DFT results

| formula | symmetry | theory | volume per atom [A^3/atom] | lab value |
|---|---|---|---|---|
| CdInLiSe₃ | Cm | r2SCAN+rVV10 | 27 | - |
| AgPd | P4/nmm | DFT-r2SCAN | 16 | - |
| Ca2Mo3O8 | P-1 | r2SCAN+U+rVV10 | 13 | - |
| Cd3(AsO4)(BO3) | Pna21 | DFT-r2SCAN | 13 | - |
| KCuTe | P63/mmc | DFT-HSE06 | 29 | volume 28.57 Å³/atom (diffraction) |
| K2Pt3Te4 | Fmmm | r2SCAN+rVV10 | 29 | - |
| O₂Ti | P3₂21 | DFT-r2SCAN | 18 | O2Ti (P42/mnm): volume 10.38 Å³/atom (diffraction) |
| GeLi₂SrTe₄ | I4̄2m | HSE06+D3 | 28 | - |
| Co₁₅Mn₂Y₂ | R3̄m | DFT-r2SCAN | 13 | - |
| B₄HoNb | Pbam | DFT-r2SCAN | 11 | - |
| Sr24Ca7MgO32 | R3m | PBE0 | 16 | - |
| GeS₂Sr₂Te₂ | P2₁/m | r2SCAN+rVV10 | 29 | - |